Simulation summary

NiPt2Fe in P4/mmm, +3% biaxial strain in the (110) plane, other dimensions held by PBE (remark: doubtful) => mean magnitude of the group velocity on the Fermi surface 3.144 10⁵ m/s
rock salt CsCl by PET-OMat-S (machine-learned potential) => cell volume per atom 44 A^3/atom; vs experimental value: volume 43.24 Å³/atom (diffraction)
NbCrS2Se2 in P3m1 by LDA (remark: doubtful: it includes the strain energy of another functional's geometry) => ΔE_f -0.8 eV per atom
Fe4Co3 in R-3m, at 2.5 GPa by PBE => length of lattice vector a 2.523 Å, unit cell dimension c 43.22 Å, calculated density 8.367 g/cc, nearest-neighbor distance averaged over all atoms 2.492 Å, min. Co–1NN distance 2.456 Å, maximum first-shell bond length around cobalt 2.530 Å
MoRuN2 in P-3m1 by MACE-MPA-0 (machine-learned potential) (remark: doubtful: the cells may differ in a second way, such as a distortion that only some of them made, so their differences needn't come from the stated change) => cell volume per atom 10 A^3/atom
K2Ge2Br3I3 in Pmmm, at 1.5 GPa by PBE => length of lattice vector a 5.373 Å, unit-cell edge length b 5.679 Å, unit cell dimension c 11.71 Å, calculated density 3.921 g/cc, nearest-neighbor distance averaged over all atoms 2.997 Å, K-site bond length averaged over the 12 nearest neighbours 3.989 Å
Li2SrSnS4 in I-42m, +1.2% uniaxial strain along [100] by PBE => cell volume per atom 23 A^3/atom; vs experimental value: unstrained Li2SrSnS4 (I-42m): volume 21.94 Å³/atom (296 K, diffraction)
fluorite-type Al2Cu in Fm-3m by PBEsol => density of states within about 0.2 eV of the Fermi energy 0.281 states/eV per atom, mean magnitude of the group velocity on the Fermi surface 11.44 10⁵ m/s, Hill-averaged shear modulus G_H 59.03 GPa, VRH-averaged elastic modulus E 148.8 GPa, elastic stiffness coefficient c11 170.9 GPa, elastic stiffness coefficient c12 69.94 GPa; vs experimental value: Al2Cu (I4/mcm): shear modulus 41.4 GPa (4.2 K, ultrasonic pulse-echo); Al2Cu (body-centred tetragonal, I4/mcm): Young's modulus 105 GPa
ZrAl2BaO6 in P4/mmm by SCAN => orientationally averaged effective hole mass (harmonic average) 1.962 m0
WSiC2 in P3m1 by PBE => density of states within about 0.4 eV of the Fermi energy 0.331 states/eV per atom
AuCu2Cl3 in P-3m1 by PBE+D3 => ΔE_f -0.2 eV per atom
PtLiF6 in R-3 by PBE (remark: doubtful) => length of lattice vector a 5.177 Å; vs experimental value: a = 5.024, c = 13.623 Å
AlIn2P2Sb in Imm2, +0.75% biaxial strain in the (100) plane by r²SCAN+SOC => calculated band gap 0.6 eV
Ti2ZrN3 in P-3m1 by PET-OMat-S (machine-learned potential) => cell volume per atom 10 A^3/atom
NiAg6Co5 in P3m1 by PET-OMat-S (machine-learned potential) => bulk modulus 124 GPa
Ti2Ni2GeSi in P21/m by SCAN (remark: doubtful: the average over energy may be far from the value at the Fermi level itself, and can even change the other way) => density of states within about 0.4 eV of the Fermi energy 0.485 states/eV per atom
Sb2Te3, 2D slab by PW91 => mean in-plane stiffness (2D Young's modulus) 55.55 N/m
Li8GeO6 in P63cm by MACE-MPA-0+D3(BJ) (machine-learned potential) => ΔE_f -2.1 eV per atom
MnCdCl4, 2D slab, +1.2% biaxial strain in its plane by PBEsol+U => largest atomic spin magnetic moment 4.647 Bohr magnetons, strain energy 1.382 meV/atom, average in-plane stress σ_2D (+ tensile, − compressive) 0.498 N/m
In3Ag7 in P3m1, -1.6% uniaxial strain along [0001] by PBE (remark: doubtful: the k-mesh, or the interpolation on it, may be too coarse) => cell volume per atom 20 A^3/atom
La2Se2HI in Pmm2, +1% biaxial strain in the (100) plane by PBEsol => length of lattice vector a 3.990 Å, unit-cell edge length b 4.138 Å, unit cell dimension c 9.752 Å, calculated density 5.813 g/cc, nearest-neighbor distance averaged over all atoms 2.688 Å, min. La–1NN distance 2.260 Å
GaAlAs2 in P-3m1 by r²SCAN => length of lattice vector a 3.774 Å, unit cell dimension c 6.057 Å, calculated density 5.479 g/cc, nearest-neighbor distance averaged over all atoms 2.641 Å
Ni6Pd in R-3 by MACE-MPA-0 (machine-learned potential) => bulk modulus 202 GPa
PbFCl-type BaFI by HSE06@PBE => calculated band gap 4.8 eV